1. half-Heusler FeTeTi, (331) slab, no spin: DFT (r2SCAN) (remark: may be polar) surface energy 1.77 J/m2
2. tetragonal Al$_4$Fe$_8$Y [I4/mmm, No. 139]: DFT (r2SCAN) lead of parallel spins with both orders on one structure 96.9 meV per magnetic atom, change of the lead of parallel spins for each 1% more volume 1.29 meV per magnetic atom, excess volume of parallel spins over the opposed order 0.75 %, size of the moments with parallel spins over that in the opposed order 1.04
3. trigonal ordered Cs$_{0.5}$Li$_{0.5}$Cl [P3$_1$21, No. 152]: PBE0 formation energy -2.05 eV/atom
4. tetragonal GaPdPt$_2$ [I4/mmm, No. 139]: DFT-PBEsol volume 14.6 Å³/atom
5. trigonal Fe$_4$O$_7$Sr [P$\bar{3}$1m, No. 162]: r2SCAN+U volume 13.4 Å³/atom
6. monoclinic MnN$_5$Zr$_3$ [C2/m, No. 12]: r2SCAN+rVV10 magnetic moment 0.00 μB/atom
7. orthorhombic CrCu$_2$Fe$_3$O$_8$ [P222$_1$, No. 17]: DFT (r2SCAN) bulk modulus 188 GPa
8. MgMo4O8 [C2]: r2SCAN+U formation energy -2.02 eV/atom
9. trigonal Au$_4$MoS$_2$Te$_2$ [P$\bar{3}$, No. 147], no spin: r2SCAN+rVV10 density 9.34 g/cm³, cohesive energy 3.65 eV/atom
10. CsK2LiGe2Si2 [Pnma]: hybrid DFT (HSE06) calculated least direct gap 1.95 eV, calculated band gap with spin-orbit coupling 1.94 eV
11. hexagonal As$_2$La$_2$Pd [P6$_3$/mmc, No. 194]: DFT (r2SCAN) volume 25.4 Å³/atom
12. Al2HfTe5 [C2/m]: r2SCAN+rVV10 formation energy -0.67 eV/atom
13. cubic In$_2$O$_7$Tc$_2$ [Fd$\bar{3}$m, No. 227]: DFT (r2SCAN) net moment per magnetic atom with spins free to turn 0.00 μB
14. Na2Mn2GeTe5 [Pnma]: DFT (r2SCAN) density 4.16 g/cm³, cohesive energy 2.95 eV/atom
15. orthorhombic F$_6$NiPd$_2$ [Pbca, No. 61]: r2SCAN+U+rVV10 formation energy -1.69 eV/atom
16. orthorhombic LaRhO$_3$ (lanthanum rhodate) [Pnma, No. 62]: G0W0 with the Bethe-Salpeter equation (from r2SCAN) calculated optical gap by G0W0 and the Bethe-Salpeter equation 1.48 eV, energy of the lowest direct exciton by G0W0 and the Bethe-Salpeter equation 1.49 eV, calculated binding energy of the exciton that the optical gap counts 0.16 eV [lab value: band gap = 1.35 eV]
17. rhombohedral Ni$_3$Yb [R$\bar{3}$m, No. 166]: DFT (r2SCAN) formation energy -0.28 eV/atom [lab value: formation enthalpy = -104 kJ/mol, or -0.2695 eV/atom]
18. tetragonal VO$_2$ (vanadium dioxide) [P4/nmm, No. 129]: r2SCAN+U magnetic moment 0.00 μB/atom
19. orthorhombic O$_4$ThV [Cmc2$_1$, No. 36], (130) slab: DFT (r2SCAN) surface energy 1.07 J/m2
20. monoclinic Al$_{19}$Co$_6$ [C2/m, No. 12]: DFT (r2SCAN) calculated band gap 0.00 eV
21. tetragonal BaCo$_2$O$_3$ [I4$_1$/amd, No. 141]: hybrid DFT (HSE06) calculated least direct gap 3.08 eV
22. ScGeIF5 [Cm]: r2SCAN+rVV10 shear modulus 17 GPa, Young's modulus 42 GPa
23. half-Heusler MgNiSb [F-43m], (331) surface, no spin: DFT (r2SCAN) surface energy 1.13 J/m2
24. rhombohedral O$_6$PbSr$_4$ [R$\bar{3}$c, No. 167]: hybrid DFT (HSE06) formation energy -2.27 eV/atom